Sr₄AsBiO (#107)
functional: r2SCAN+D3(BJ)-ATM
volume: 29.5 A^3/atom

BaIn₂ (#194)
functional: HSE06 hybrid DFT
B_0: 33 GPa

Zr₄TiVN₆ (#156)
functional: DFT (PBEsol)
average DOS within approximately ±0.4 eV of the Fermi level: 0.443 states/eV per atom
modulus of rigidity (Hill average): 160.3 GPa
VRH-averaged elastic modulus E: 403.4 GPa
C11: 470.8 GPa
C12: 161.6 GPa
C13: 196.6 GPa

Cs2SICl3Br2 (Fmm2)
functional: DFT (PBEsol)
volume: 32.6 A^3/atom

MgScZn (#189)
functional: r2SCAN meta-GGA
softest optical mode frequency at q = 0 (negative if unstable): 115.0 cm⁻¹

cadmium diarsenide (#98), -4.5% biaxial strain in the (110) plane
functional: HSE06 hybrid DFT
volume: 23.9 A^3/atom

ZnPd₂Cu (#225), +1.6% biaxial strain in the (110) plane
functional: r2SCAN meta-GGA
crystallographic density D_x: 10.31 g cm⁻³
mean NN distance: 2.589 Å
shortest Cu–neighbor distance in the first coordination shell: 2.591 Å
d_max from Cu to its first coordination shell: 2.638 Å
lattice strain Δd/d_0 of the (110) planes: -1.327 %

Y₂Sc₂GaN₅ (#71)
functional: HSE06 hybrid DFT
crystallographic density D_x: 5.470 g cm⁻³
mean NN distance: 2.253 Å
lattice parameter a: 3.261 Å
b: 4.662 Å
length of lattice vector c: 16.28 Å
average of the 6 shortest interatomic distances from the Ga site: 2.287 Å

Sr₂NbO₄ (#139), on the lattice of Ba2NbO4
functional: HSE06 hybrid DFT
calculated E_g: 0.00 eV

Ti₃TaIn₂ (#123), at 2.5 GPa
functional: r2SCAN meta-GGA
volume change: -2.030 %

Ti₄TaIr₃ (#139)
functional: PET-OMat-S (machine-learned potential)
volume: 15.4 A^3/atom

InAlPAs (#25), -1.5% uniaxial strain along [001]
functional: rMS-RPBEl
volume: 24.6 A^3/atom

Mn₄Fe₂AlPb (#139)
functional: DFT (PBEsol)
volume: 12.9 A^3/atom

GaAl₂P₂As (#156)
functional: r2SCAN meta-GGA
volume: 21.2 A^3/atom

AlB2-type yttrium diboride (#191)
functional: r2SCAN meta-GGA
volume: 12.1 A^3/atom
observed: volume 12.12 Å³/atom (diffraction)

AgCu2AlO4 (I-42m)
functional: rVV10
magnetic moment per atom: 0.25 Bohr magnetons per atom

tin monophosphide (#8)
functional: DFT-LDA
average DOS within approximately ±0.4 eV of the Fermi level: 0.112 states/eV per atom

AgHg₂BS₄ (#82)
functional: r2SCAN meta-GGA
crystallographic density D_x: 6.454 g cm⁻³
mean NN distance: 2.175 Å
lattice parameter a: 5.520 Å
length of lattice vector c: 10.95 Å
mean first-shell distance at the S site: 1.940 Å

ordered Mg₀.₂₅Zn₀.₇₅O (#139)
functional: DFT (PBEsol)
median optical transition energy: 7.730 eV

Sc₄As₃Te (#65)
functional: PET-MAD-S 1.6 (machine-learned potential)
remark: without LO-TO splitting
highest-frequency Γ mode without LO–TO splitting: 276 cm⁻¹

Hf₂Nb₃Mo (#65)
functional: r2SCAN+D3(BJ)-ATM
volume: 18.8 A^3/atom

LiCdP (#166)
functional: PET-OMAD-S+D3(BJ) (machine-learned potential)
C44: 30.14 GPa
Poisson's ratio from the Hill-averaged bulk and shear moduli: 0.247
polycrystalline longitudinal elastic wave velocity v_l: 4.785 km s⁻¹
polycrystalline shear wave velocity: 2.774 km s⁻¹
Debye temperature derived from elastic moduli: 351.6 K

MgZrCo (#63), at 9 GPa
functional: r2SCAN meta-GGA
softest optical mode frequency at q = 0 (negative if unstable): 102.2 cm⁻¹

TaV₃Si₂C₂ (#156)
functional: r2SCAN meta-GGA
crystallographic density D_x: 7.249 g cm⁻³
mean NN distance: 2.181 Å
lattice parameter a: 3.025 Å
length of lattice vector c: 11.96 Å
average of the 12 shortest interatomic distances from the Si site: 2.789 Å

TiZrSeTe₃ (#156), on the lattice of TiMoSeTe3
functional: rVV10
average DOS within approximately ±0.2 eV of the Fermi level: 0.611 states/eV per atom

HfTiNbZn (#99)
functional: PBEsol+SOC
average DOS within approximately ±0.2 eV of the Fermi level: 1.116 states/eV per atom
average Fermi velocity: 3.180 10⁵ m/s

PdFeOTe (#129), -1.5% uniaxial strain along [110]
functional: DFT (PBEsol)
average DOS within approximately ±0.2 eV of the Fermi level: 0.791 states/eV per atom
spin polarization near the Fermi level: -38.20 %
largest local magnetic moment (spin contribution): 2.697 Bohr magnetons
strain energy: 2.418 meV atom⁻¹
uniaxial stress (tension positive): -3.515 GPa

Sn6SiO8 (F-43m)
functional: DFT (PBEsol)
remark: without LO-TO splitting
highest-frequency Γ mode without LO–TO splitting: 822 cm⁻¹

Si₂Ge₃C (#44), +0.5% biaxial strain in the (001) plane
functional: MACE-MPA-0 (machine-learned potential)
strain energy: 0.247 meV atom⁻¹
mean in-plane stress σ_∥ (positive = tensile): 0.444 GPa

WP2 (Cmc21), -1% biaxial strain in the (001) plane
functional: DFT (PBEsol)
softest optical mode frequency at q = 0 (negative if unstable): 167.3 cm⁻¹

Zr₂V₃Al (#166)
functional: RPA@r2SCAN
E_f: -0.13 eV per atom

GaPOSeS2 (P1)
functional: r2SCAN meta-GGA
CBM effective mass: 0.83 m0